Task: estimate the MACE-MPA-0 (machine-learned potential) result for VO₂(R) (ε_[001] = -3.6%, uniaxial).
Answer: atomic volume 10.3 Å3/atom
Measurements on unstrained VO2 (P42/mnm) find a volume of 9.77 Å³/atom (diffraction).